First-principles data

BaSrSnTiO6 (No. 216) by DFT (PBEsol) → mean clamped-ion dielectric constant 5.126, directionally averaged long-wavelength refractive index 2.264, Δn (n_e − n_o) 0.000
Zn12Sb5As3O24 (P1) by DFT (PBEsol) → mean clamped-ion dielectric constant 3.820, directionally averaged long-wavelength refractive index 1.955
CsRbAg6Te4 (No. 12) by DFT (PBEsol) → mean clamped-ion dielectric constant 5.869, directionally averaged long-wavelength refractive index 2.423
tetragonal PTO by DFT (PBEsol) → mean clamped-ion dielectric constant 7.192, directionally averaged long-wavelength refractive index 2.682 [observed: electronic permittivity = 6.25, refractive index = 2.75 (tetragonal, at 589 nm)]
CuAlSSe (No. 9) by HLE16 → mean clamped-ion dielectric constant 5.024, directionally averaged long-wavelength refractive index 2.241
Cu4MoW3O14 (No. 1) by DFT (PBEsol) (remark: doubtful) → mean clamped-ion dielectric constant 10.77, directionally averaged long-wavelength refractive index 3.281
In2Ga2S3Se (No. 8) by EV93 → mean clamped-ion dielectric constant 5.872, directionally averaged long-wavelength refractive index 2.423
AlNbO4 (aluminium niobate) (No. 15) by DFT (PBEsol) → mean clamped-ion dielectric constant 5.751, directionally averaged long-wavelength refractive index 2.398
Al3InO6 (C2/m) by DFT (PBEsol) → mean clamped-ion dielectric constant 4.252, directionally averaged long-wavelength refractive index 2.062
ordered CdSe0.25S0.75 (No. 215) by DFT-LDA (remark: doubtful) → mean clamped-ion dielectric constant 7.587, directionally averaged long-wavelength refractive index 2.754 [observed: CdSe0.25S0.75 (alloy, P63mc): refractive index = 2.32 (film, transmission)]
BaZrO3 (BZO) (No. 74) by DFT (PBEsol) → mean clamped-ion dielectric constant 4.941, directionally averaged long-wavelength refractive index 2.223 [observed: BaZrO3 (Pm-3m): electronic permittivity = 4]
BeZnTe2 (No. 26) by DFT (PBEsol) → mean clamped-ion dielectric constant 8.147, directionally averaged long-wavelength refractive index 2.854